DFT results

When AgAlS2 (I-42d) is measured, the band gap is 3.13 eV (single crystal, room-temperature gap). Calculations on chalcopyrite AgAlS2 with evGW0 yield a computed VBM–CBM gap of 3.64 eV.
With HSE06, we obtain for CuAlP2S6 [No. 146] a computed VBM–CBM gap of 3.25 eV.